DFT results

| Crystal | Symmetry | System | experiment | Method | Calculated electronic band gap [eV] |
|---|---|---|---|---|---|
| In2O3 (indium oxide) | C2/m | -1.5% uniaxial strain parallel to [100] | unstrained In2O3 (Ia-3): band gap = 2.6 eV | optB86b-vdW | 0.7 |
| Mg2La2Pd | I4/mmm | ε_biax = +3% in the (001) plane, all other strains zero | - | HSEsol | 0.0 |
| Al3P2As | I-4m2 | - | - | GW (G0W0 from PBE) | 2.2 |
| L10 iron platinum | - | in the RuPt lattice | - | HSE06 hybrid DFT | 0.0 |
| YPdP | P63/mmc | +3% biaxial strain in the (0001) plane, other dimensions held | - | WC | 0.0 |
| SnPb3Ge2Si2 | C2 | - | - | HISS | 0.0 |
| Ca3SbBrCl2 | P4/mmm | - | - | HSE06 hybrid DFT | 2.6 |
| LiBiO2 | C2/c | - | - | r2SCAN meta-GGA | 1.9 |
| AgNa2LaI6 | R3 | in the KNa2LaI6 lattice | - | DD-RSH-CAM | 5.4 |
| MgHgZnS3 | P3m1 | - | - | HSE06 hybrid DFT | 1.8 |
| TaNb2Ru6Pt3 | C2/m | - | - | HSE03 | 0.0 |
| InB4P4Sb | I-4 | - | - | HISS | 2.0 |
| SnGe2Te3 | Cm | - | - | WC | 0.3 |
| chalcopyrite copper indium sulfide | - | +1% equibiaxial strain in (001) | unstrained CuInS2 (chalcopyrite, I-42d): band gap = 1.55 eV (single crystal, 4.2 K, photoluminescence) | r²SCAN+D3(BJ) | 0.4 |
| HfRhP | F-43m | - | - | DD-PBE0 | 1.2 |
| Pb2Mg2STe2Se | Amm2 | - | - | DFT-LDA | 0.0 |
| ScInN2 | I4_1/amd | ε_biax = +1.5% in the (001) plane, all other strains zero | - | MN15 | 3.9 |
| Ni3Ga2Al | P-3m1 | - | - | SCAN+rVV10 | 0.0 |
| Sc3GaN4 | C2/m | - | - | HSEsol | 1.6 |
| Ti4InC2As | P-6m2 | - | - | PBEsol+DMFT | 0.0 |
| Nb4Ni4SiGe3 | I4mm | +0.75% uniaxial strain parallel to [110] | - | HSE06 hybrid DFT | 0.0 |
| Rb2PdO2 | Immm | - | - | MN15-L | 1.7 |
| CdZnTe2 | Pmm2 | -1% biaxial strain in the (001) plane | - | RS-DDH | 1.7 |
| TiTa2AlC2 | P63/mmc | - | - | HSE06 hybrid DFT | 0.0 |